Boltzmann equation in r2SCAN gives Be2SnSiAs4 (I-4) a ratio of coherence conductivity κ_c to total lattice thermal conductivity κ_L at room temperature (BTE with the r2SCAN functional) of 0.13 %, a κ_ph anisotropy ratio (max/min, 300 K, r2SCAN-BTE) of 1.23, a r2SCAN BTE phonon thermal conductivity κ_ph in the direction of poorest heat conduction at room temperature of 30.08 W m⁻¹ K⁻¹, a mean relative phonon linewidth at room temperature (r2SCAN) of 0.3 % and a lattice thermal conductivity (κ_xx + κ_yy + κ_zz)/3 at room temperature in r2SCAN of 34.74 W m⁻¹ K⁻¹.
Boltzmann equation in r2SCAN+rVV10 gives Mo2TeSe3 (P3m1) (remark: relaxed again to a volume 10% larger than its try's) a ratio of coherence conductivity κ_c to total lattice thermal conductivity κ_L at room temperature (BTE with the r2SCAN functional) of 0.16 %, a κ_ph anisotropy ratio (max/min, 300 K, r2SCAN-BTE) of 22.11, a lowest directional κ_L at room temperature (r2SCAN+vdW) of 1.74 W m⁻¹ K⁻¹, a r2SCAN+vdW average phonon linewidth-to-frequency ratio at room temperature of 0.3 % and an orientation-averaged phonon thermal conductivity at room temperature from r²SCAN Boltzmann transport calculations of 26.28 W m⁻¹ K⁻¹.
Boltzmann equation in r2SCAN+rVV10 predicts that chalcopyrite CdGeP2 has a ratio of coherence conductivity κ_c to total lattice thermal conductivity κ_L at room temperature (BTE with the r2SCAN functional) of 0.98 %, a κ_ph anisotropy ratio (max/min, 300 K, r2SCAN-BTE) of 1.04, a r2SCAN BTE phonon thermal conductivity κ_ph in the direction of poorest heat conduction at room temperature of 13.67 W m⁻¹ K⁻¹, an average frequency-normalised phonon linewidth at room temperature (Boltzmann transport, r2SCAN) of 0.68 % and an orientation-averaged phonon thermal conductivity at room temperature from r²SCAN Boltzmann transport calculations of 14.05 W m⁻¹ K⁻¹. Experiment gives it a thermal conductivity of 11 W/(m K) (chalcopyrite, 300 K).
Boltzmann equation in r2SCAN predicts that Pt2SeS (P-4m2) has a ratio of coherence conductivity κ_c to total lattice thermal conductivity κ_L at room temperature (BTE with the r2SCAN functional) of 0.05 %, a κ_ph anisotropy ratio (max/min, 300 K, r2SCAN-BTE) of 1.18, a r2SCAN BTE phonon thermal conductivity κ_ph in the direction of poorest heat conduction at room temperature of 43.54 W m⁻¹ K⁻¹, a mean relative phonon linewidth at room temperature (r2SCAN) of 0.3 % and an orientation-averaged phonon thermal conductivity at room temperature from r²SCAN Boltzmann transport calculations of 48.88 W m⁻¹ K⁻¹.
Boltzmann equation in r2SCAN+rVV10 predicts that corundum-type In2S3 has a ratio of coherence conductivity κ_c to total lattice thermal conductivity κ_L at room temperature (BTE with the r2SCAN functional) of 5.54 %, a κ_ph anisotropy ratio (max/min, 300 K, r2SCAN-BTE) of 1.25, a r2SCAN BTE phonon thermal conductivity κ_ph in the direction of poorest heat conduction at room temperature of 3.79 W m⁻¹ K⁻¹, an average frequency-normalised phonon linewidth at room temperature (Boltzmann transport, r2SCAN) of 2.78 % and an orientation-averaged phonon thermal conductivity at room temperature from r²SCAN Boltzmann transport calculations of 4.10 W m⁻¹ K⁻¹.
Boltzmann equation in r2SCAN+rVV10 predicts that B2AsP (I-42d) has a ratio of coherence conductivity κ_c to total lattice thermal conductivity κ_L at room temperature (BTE with the r2SCAN functional) of 0.09 %, a κ_ph anisotropy ratio (max/min, 300 K, r2SCAN-BTE) of 1.00, a r2SCAN BTE phonon thermal conductivity κ_ph in the direction of poorest heat conduction at room temperature of 268.03 W m⁻¹ K⁻¹, an average frequency-normalised phonon linewidth at room temperature (Boltzmann transport, r2SCAN) of 0.11 % and an orientation-averaged phonon thermal conductivity at room temperature from r²SCAN Boltzmann transport calculations of 268.68 W m⁻¹ K⁻¹.
Boltzmann equation in r2SCAN predicts that alpha-Al2O3 has a ratio of coherence conductivity κ_c to total lattice thermal conductivity κ_L at room temperature (BTE with the r2SCAN functional) of 2.00 %, a κ_ph anisotropy ratio (max/min, 300 K, r2SCAN-BTE) of 1.10, a r2SCAN BTE phonon thermal conductivity κ_ph in the direction of poorest heat conduction at room temperature of 34.67 W m⁻¹ K⁻¹, an average frequency-normalised phonon linewidth at room temperature (Boltzmann transport, r2SCAN) of 0.70 % and a lattice thermal conductivity (κ_xx + κ_yy + κ_zz)/3 at room temperature in r2SCAN of 35.85 W m⁻¹ K⁻¹. In experiments on it, the thermal conductivity is 36 W/(m K) (α, 300 K).
Boltzmann equation in r2SCAN+rVV10 gives KSrVO4 (potassium strontium vanadium oxide) (P2_12_12_1) a ratio of coherence conductivity κ_c to total lattice thermal conductivity κ_L at room temperature (BTE with the r2SCAN functional) of 25.66 %, a κ_ph anisotropy ratio (max/min, 300 K, r2SCAN-BTE) of 1.20, a r2SCAN BTE phonon thermal conductivity κ_ph in the direction of poorest heat conduction at room temperature of 1.60 W m⁻¹ K⁻¹, an average frequency-normalised phonon linewidth at room temperature (Boltzmann transport, r2SCAN) of 2.98 % and an average lattice thermal conductivity at room temperature (r2SCAN+rVV10) of 1.71 W m⁻¹ K⁻¹.
Boltzmann equation in r2SCAN+rVV10 predicts that CuAu-I ordered InGaAs2 (P-4m2) has a ratio of coherence conductivity κ_c to total lattice thermal conductivity κ_L at room temperature (BTE with the r2SCAN functional) of 0.25 %, a κ_ph anisotropy ratio (max/min, 300 K, r2SCAN-BTE) of 1.14, a r2SCAN BTE phonon thermal conductivity κ_ph in the direction of poorest heat conduction at room temperature of 19.13 W m⁻¹ K⁻¹, an average frequency-normalised phonon linewidth at room temperature (Boltzmann transport, r2SCAN) of 0.83 % and an average lattice thermal conductivity at room temperature (r2SCAN+rVV10) of 20.91 W m⁻¹ K⁻¹. Experiment gives In0.5Ga0.5As (alloy, F-43m) a thermal conductivity of 0.05 W/(cm K) (polycrystal, lattice part, minimum of the alloy series).
Boltzmann equation in r2SCAN+rVV10 predicts that rocksalt CaO (Fm-3m) has a ratio of coherence conductivity κ_c to total lattice thermal conductivity κ_L at room temperature (BTE with the r2SCAN functional) of 0.49 %, a κ_ph anisotropy ratio (max/min, 300 K, r2SCAN-BTE) of 1.00, a r2SCAN BTE phonon thermal conductivity κ_ph in the direction of poorest heat conduction at room temperature of 31.83 W m⁻¹ K⁻¹, a r2SCAN+vdW average phonon linewidth-to-frequency ratio at room temperature of 1.4 % and an average lattice thermal conductivity at room temperature (r2SCAN+rVV10) of 31.83 W m⁻¹ K⁻¹. When it is measured, the thermal conductivity is 13.9 W/(m K) (ceramic, pore-free).
Boltzmann equation in r2SCAN gives Tm3Sc2Al3O12 (thulium scandium aluminum oxide) (Ia-3d) a ratio of coherence conductivity κ_c to total lattice thermal conductivity κ_L at room temperature (BTE with the r2SCAN functional) of 21.17 %, a κ_ph anisotropy ratio (max/min, 300 K, r2SCAN-BTE) of 1.00, a r2SCAN BTE phonon thermal conductivity κ_ph in the direction of poorest heat conduction at room temperature of 4.35 W m⁻¹ K⁻¹, an average frequency-normalised phonon linewidth at room temperature (Boltzmann transport, r2SCAN) of 1.88 %, an orientation-averaged phonon thermal conductivity at room temperature from r²SCAN Boltzmann transport calculations of 4.35 W m⁻¹ K⁻¹ and an average lattice thermal conductivity at room temperature for a grain size of 20 nm (r2SCAN) of 1.96 W m⁻¹ K⁻¹.
Boltzmann equation in r2SCAN predicts that Li3NbS4 (P-43m) has a ratio of coherence conductivity κ_c to total lattice thermal conductivity κ_L at room temperature (BTE with the r2SCAN functional) of 7.45 %, a κ_ph anisotropy ratio (max/min, 300 K, r2SCAN-BTE) of 1.00, a r2SCAN BTE phonon thermal conductivity κ_ph in the direction of poorest heat conduction at room temperature of 2.34 W m⁻¹ K⁻¹, an average frequency-normalised phonon linewidth at room temperature (Boltzmann transport, r2SCAN) of 6.94 % and a lattice thermal conductivity (κ_xx + κ_yy + κ_zz)/3 at room temperature in r2SCAN of 2.34 W m⁻¹ K⁻¹.
Boltzmann equation in r2SCAN gives Y2MoO6 (C2/c) a ratio of coherence conductivity κ_c to total lattice thermal conductivity κ_L at room temperature (BTE with the r2SCAN functional) of 21.12 %, a κ_ph anisotropy ratio (max/min, 300 K, r2SCAN-BTE) of 1.44, a minimum over directions of the r2SCAN lattice thermal conductivity (LTC) at room temperature of 2.54 W m⁻¹ K⁻¹, an average frequency-normalised phonon linewidth at room temperature (Boltzmann transport, r2SCAN) of 2.38 % and an orientation-averaged phonon thermal conductivity at room temperature from r²SCAN Boltzmann transport calculations of 3.00 W m⁻¹ K⁻¹.
Boltzmann equation in r2SCAN+rVV10 predicts that HgCdTeSe (R3m) has a ratio of coherence conductivity κ_c to total lattice thermal conductivity κ_L at room temperature (BTE with the r2SCAN functional) of 8.32 % and an average frequency-normalised phonon linewidth at room temperature (Boltzmann transport, r2SCAN) of 7.67 %.
Boltzmann equation in r2SCAN+rVV10 gives TiS3 (titanium sulfide) (P2_1/m) a ratio of coherence conductivity κ_c to total lattice thermal conductivity κ_L at room temperature (BTE with the r2SCAN functional) of 2.00 %, a κ_ph anisotropy ratio (max/min, 300 K, r2SCAN-BTE) of 9.39, a lowest directional κ_L at room temperature (r2SCAN+vdW) of 1.70 W m⁻¹ K⁻¹, a r2SCAN+vdW average phonon linewidth-to-frequency ratio at room temperature of 2.5 % and an orientation-averaged phonon thermal conductivity at room temperature from r²SCAN Boltzmann transport calculations of 8.43 W m⁻¹ K⁻¹. In the lab, TiS3 (P21/m) shows a thermal conductivity of 3.5 W/(m K) (polycrystal, 95% dense, laser flash diffusivity from 323 K).
Boltzmann equation in r2SCAN gives Bi2Ge3O9 (P6_3/m) a ratio of coherence conductivity κ_c to total lattice thermal conductivity κ_L at room temperature (BTE with the r2SCAN functional) of 34.98 %, a κ_ph anisotropy ratio (max/min, 300 K, r2SCAN-BTE) of 1.06, a r2SCAN BTE phonon thermal conductivity κ_ph in the direction of poorest heat conduction at room temperature of 0.94 W m⁻¹ K⁻¹, an average frequency-normalised phonon linewidth at room temperature (Boltzmann transport, r2SCAN) of 6.63 % and an orientation-averaged phonon thermal conductivity at room temperature from r²SCAN Boltzmann transport calculations of 0.97 W m⁻¹ K⁻¹.
Boltzmann equation in r2SCAN+rVV10 gives ZnAlSbS (R3m) a ratio of coherence conductivity κ_c to total lattice thermal conductivity κ_L at room temperature (BTE with the r2SCAN functional) of 1.44 %, a κ_ph anisotropy ratio (max/min, 300 K, r2SCAN-BTE) of 1.22, a r2SCAN BTE phonon thermal conductivity κ_ph in the direction of poorest heat conduction at room temperature of 5.78 W m⁻¹ K⁻¹, an average frequency-normalised phonon linewidth at room temperature (Boltzmann transport, r2SCAN) of 3.36 % and an average lattice thermal conductivity at room temperature (r2SCAN+rVV10) of 6.2 W m⁻¹ K⁻¹.
Boltzmann equation in r2SCAN+rVV10 predicts that MgSn2O3 (magnesium tin oxide) (Cmcm) has a ratio of coherence conductivity κ_c to total lattice thermal conductivity κ_L at room temperature (BTE with the r2SCAN functional) of 2.74 %, a κ_ph anisotropy ratio (max/min, 300 K, r2SCAN-BTE) of 5.17, a r2SCAN BTE phonon thermal conductivity κ_ph in the direction of poorest heat conduction at room temperature of 2.27 W m⁻¹ K⁻¹, an average frequency-normalised phonon linewidth at room temperature (Boltzmann transport, r2SCAN) of 2.37 % and an average lattice thermal conductivity at room temperature (r2SCAN+rVV10) of 6.8 W m⁻¹ K⁻¹.
Boltzmann equation in r2SCAN predicts that spinel CdIn2S4 has a ratio of coherence conductivity κ_c to total lattice thermal conductivity κ_L at room temperature (BTE with the r2SCAN functional) of 6.41 %, a κ_ph anisotropy ratio (max/min, 300 K, r2SCAN-BTE) of 1.00, a r2SCAN BTE phonon thermal conductivity κ_ph in the direction of poorest heat conduction at room temperature of 5.84 W m⁻¹ K⁻¹, an average frequency-normalised phonon linewidth at room temperature (Boltzmann transport, r2SCAN) of 2.40 % and a lattice thermal conductivity (κ_xx + κ_yy + κ_zz)/3 at room temperature in r2SCAN of 5.8 W m⁻¹ K⁻¹.
Boltzmann equation in r2SCAN predicts that Cu2MgSiSe4 (I-42m) has a ratio of coherence conductivity κ_c to total lattice thermal conductivity κ_L at room temperature (BTE with the r2SCAN functional) of 2.47 %, a κ_ph anisotropy ratio (max/min, 300 K, r2SCAN-BTE) of 1.22, a r2SCAN BTE phonon thermal conductivity κ_ph in the direction of poorest heat conduction at room temperature of 4.07 W m⁻¹ K⁻¹, an average frequency-normalised phonon linewidth at room temperature (Boltzmann transport, r2SCAN) of 2.23 % and an orientation-averaged phonon thermal conductivity at room temperature from r²SCAN Boltzmann transport calculations of 4.66 W m⁻¹ K⁻¹.
Boltzmann equation in r2SCAN predicts that Hf3MoN6 (hafnium molybdenum nitride) (Cmc2_1) has a ratio of coherence conductivity κ_c to total lattice thermal conductivity κ_L at room temperature (BTE with the r2SCAN functional) of 6.21 %, a κ_ph anisotropy ratio (max/min, 300 K, r2SCAN-BTE) of 1.68, a r2SCAN BTE phonon thermal conductivity κ_ph in the direction of poorest heat conduction at room temperature of 4.35 W m⁻¹ K⁻¹, an average frequency-normalised phonon linewidth at room temperature (Boltzmann transport, r2SCAN) of 1.73 %, an orientation-averaged phonon thermal conductivity at room temperature from r²SCAN Boltzmann transport calculations of 6.16 W m⁻¹ K⁻¹ and an average lattice thermal conductivity at room temperature for a grain size of 20 nm (r2SCAN) of 2.45 W m⁻¹ K⁻¹.
Boltzmann equation in r2SCAN gives In2Ti2O7 (C2/m) a ratio of coherence conductivity κ_c to total lattice thermal conductivity κ_L at room temperature (BTE with the r2SCAN functional) of 6.46 %, a κ_ph anisotropy ratio (max/min, 300 K, r2SCAN-BTE) of 1.11, a r2SCAN BTE phonon thermal conductivity κ_ph in the direction of poorest heat conduction at room temperature of 5.87 W m⁻¹ K⁻¹, an average frequency-normalised phonon linewidth at room temperature (Boltzmann transport, r2SCAN) of 3.18 % and a lattice thermal conductivity (κ_xx + κ_yy + κ_zz)/3 at room temperature in r2SCAN of 6.17 W m⁻¹ K⁻¹.
Boltzmann equation in r2SCAN predicts that M-YTaO4 (C2/c) has a ratio of coherence conductivity κ_c to total lattice thermal conductivity κ_L at room temperature (BTE with the r2SCAN functional) of 7.11 %, a κ_ph anisotropy ratio (max/min, 300 K, r2SCAN-BTE) of 1.48, a minimum over directions of the r2SCAN lattice thermal conductivity (LTC) at room temperature of 4.36 W m⁻¹ K⁻¹, an average frequency-normalised phonon linewidth at room temperature (Boltzmann transport, r2SCAN) of 2.17 % and an orientation-averaged phonon thermal conductivity at room temperature from r²SCAN Boltzmann transport calculations of 5.62 W m⁻¹ K⁻¹.
Boltzmann equation in r2SCAN predicts that Y2IrO6 (yttrium iridium oxide) (P2_1/c) has a ratio of coherence conductivity κ_c to total lattice thermal conductivity κ_L at room temperature (BTE with the r2SCAN functional) of 8.67 % and an average frequency-normalised phonon linewidth at room temperature (Boltzmann transport, r2SCAN) of 2.71 %.